First-principles data

## Fe<sub>6</sub>LuGe<sub>6</sub> (P6/mmm, hexagonal)
DFT-PBE results
magnetic moment: 0.00 μB/atom

## PtSnRb<sub>4</sub>Br<sub>12</sub> (P-3m1, trigonal)
DFT-PBE results
volume: 40.1 Å³/atom

## Sn<sub>2</sub>Cs<sub>2</sub>Cl<sub>3</sub>Br<sub>3</sub> (P4mm, tetragonal), -0.8% biaxial strain in the (110) plane
HSE06@PBE results
computed smallest direct gap: 0.948 eV
experiment: unstrained CsSnCl1.5Br1.5 (alloy, Pm-3m): band gap = 2.26 eV (diffuse reflectance)

## AlGaS<sub>3</sub> (Cc, monoclinic), +0.75% biaxial strain in the (001) plane
GLLB-SC results
remark: doubtful
hole mass (harmonic mean over directions): 1.189 m_e

## MnCoF4 (Cmmm)
CHGNet 0.3.0 (machine-learned potential) results
shear modulus (Hill average): 19.82 GPa
Young's modulus (Hill average): 54.67 GPa
Poisson's ratio (Hill average): 0.379
longitudinal speed of sound in a polycrystal: 5.008 km/s
transverse speed of sound in a polycrystal: 2.209 km/s
elastic Debye temperature: 316.2 K

## GaIn<sub>2</sub>As<sub>3</sub> (P3m1, trigonal), +4.5% biaxial strain in the (0001) plane
DFT-PBEsol results
volume: 28.1 Å³/atom

## CuInIr4O8 (F-43m), +1.2% uniaxial strain along [110]
DFT-PBE results
density of states within about 0.4 eV of the Fermi level: 0.317 states/eV per atom
energy relative to the unstrained cell: 0.500 meV/atom
uniaxial stress, positive in tension: 1.179 GPa

## TaNb<sub>2</sub>VC<sub>4</sub> (R3m, rhombohedral), +1.5% uniaxial strain along [0001]
DFT-PBE results
mean transverse strain: -0.372 %

## BiPtRhLi (F-43m, cubic)
DFT-PBEsol results
density: 13.05 g/cm³
mean distance to the nearest neighbour: 2.769 Å
lattice constant a: 6.395 Å
mean distance from the Pt site to its 8 nearest neighbours: 2.769 Å

## Al<sub>7</sub>Pt (Cmmm, orthorhombic), on the lattice of NiAl7
DFT-PBEsol results
computed band gap: 0.00 eV

## θ-Al<sub>2</sub>O<sub>3</sub>
PET-OMAD-S (machine-learned potential) results
lowest optical phonon at the zone centre (negative if imaginary): 192.1 cm⁻¹

## Al<sub>3</sub>Ga<sub>3</sub>Au<sub>2</sub>Ir<sub>2</sub> (Pm, monoclinic), +0.8% uniaxial strain along [001]
DFT-PBE results
density of states within about 0.2 eV of the Fermi level: 0.210 states/eV per atom

## PtCoGeSi (Pmn2<sub>1</sub>, orthorhombic)
DFT (LDA) results
formation energy: -0.56 eV/atom

## Mg<sub>4</sub>GeSiO<sub>8</sub> (P3m1, trigonal), +1.6% uniaxial strain along [0001]
rigid-ion Morse (force field) results
volume: 11.2 Å³/atom

## Mg<sub>3</sub>P<sub>2</sub> (P-3m1, trigonal)
r²SCAN+D3(BJ) results
lowest optical phonon at the zone centre (negative if imaginary): 164.2 cm⁻¹

## antiperovskite Fe3RhN (Pm-3m), +1% biaxial strain in the (001) plane, other dimensions held
DFT (LDA) results
magnetic moment: 1.66 μB/atom
experiment: unstrained Fe3RhN (Pm-3m): saturation moment per atom = 1.66 μB (powder, saturation magnetisation)